Volume: calculated and measured

C9H8Br2O3 (P21). Calculations give 10.76 Å³/atom with r²SCAN+rVV10. Measurements give 11.20 Å³/atom (100 K, diffraction).

Pd3Sn (Pm-3m). Calculations give 16.89 Å³/atom with BEEF-vdW. In the lab it is 15.61 Å³/atom (diffraction).

Zr3Ti2Ga3 (P63/mcm). Calculations give 18.51 Å³/atom with r²SCAN+rVV10, 18.79 Å³/atom with GGA-PBE and 18.68 Å³/atom with r²SCAN. Experiment gives 18.94 Å³/atom (diffraction).

YCuW2O8 (P2/c). Calculations give 12.2 Å³/atom with r²SCAN, 12.45 Å³/atom with HSE and 12.16 Å³/atom with r²SCAN0. Measurements give 12.21 Å³/atom (diffraction).